Computed values

LiBiTeO6 (Imma), +1.5% biaxial strain in the (001) plane
functional: r²SCAN
d<sub>max</sub> from O to its first coordination shell: 2.111 angstrom
ε<sub>⊥</sub> (normal to the (001) plane): -1.130 %

FePS3 (C2/m)
functional: HSEsol
net magnetic moment μ: 0.80 μB/atom

Au2 P2 Si1 (Cmcm, #63), under 1.5 GPa
functional: PET-OMAD-S (machine-learned potential)
V/N: 18.8 Å3/atom

Mg2 Pd1 (P6<sub>2</sub>22, #180)
functional: MACE-MPA-0 (machine-learned potential)
V/N: 19.3 Å3/atom

NaYGe2O6 (P4/mmm), at 8 GPa
functional: GGA-PBEsol
dilatation ΔV/V: -3.611 %

BaSnZr2O6 (I-42m)
functional: GGA-PBEsol
remark: doubtful: it includes the strain energy of another functional's geometry
ΔE<sub>f</sub>: -2.93 eV per atom

Hf1 Mo1 Na2 O6 (R3, #146)
functional: GGA-PBEsol
remark: doubtful
hole conductivity effective mass (directional harmonic mean): 4.180 m0

ordered HgSe<sub>0.5</sub>Te<sub>0.5</sub> (R3m, #160), under 6 GPa
functional: MACE-MPA-0 (machine-learned potential)
V/N: 30.1 Å3/atom

Fe3Ga3N4Cl4 (Imm2), +2.4% biaxial strain in the (001) plane
functional: GGA-PBEsol
d<sub>max</sub> from N to its first coordination shell: 2.040 angstrom
ε<sub>⊥</sub> (normal to the (001) plane): -2.832 %

Mg3 Se1 Te2 (P3m1, #156)
functional: GGA-PBEsol
elastic tensor component C<sub>33</sub>: 64.12 GPa
elastic tensor component C<sub>44</sub>: 10.53 GPa
ν (Hill average): 0.355
aggregate compressional wave velocity V<sub>P</sub>: 3.899 km s⁻¹
transverse acoustic velocity v<sub>T</sub> in polycrystalline form: 1.848 km s⁻¹
Θ<sub>D</sub> (elastic): 197.4 K

Sn1 Ta2 (P6<sub>3</sub>/mmc, #194)
functional: AM05
calculated band gap: 0.00 eV

elpasolite dicesium sodium yttrium hexachloride
functional: GGA-PBE
a: 10.90 angstrom
density ρ: 3.028 g cm⁻³
mean nearest-neighbor separation: 2.900 angstrom
experiment: a = 10.74 Å (diffraction)

K1 Li2 Na1 Se2 (P4mm, #99), (001) plane strained biaxially by +2%
functional: GGA-PBE
remark: without LO-TO splitting
highest phonon wavenumber at q = 0 (without LO–TO splitting): 366 cm^-1

B2 Ba2 Mn1 O6 (R-3m, #166)
functional: PBE+U
V/N: 13.3 Å3/atom

ordered Rb<sub>0.5</sub>Li<sub>0.5</sub>F (C2/c, #15)
functional: GGA-PBE
electron band mass: 0.54 m0

BC8 elemental silicon
functional: LDA
a: 6.574 angstrom
density ρ: 2.627 g cm⁻³
mean nearest-neighbor separation: 2.328 angstrom
experiment: a = 6.64 Å (dense form, cubic), density 2.559 g/cm³ (Si-III (gamma), cubic, metastable, after pressure release)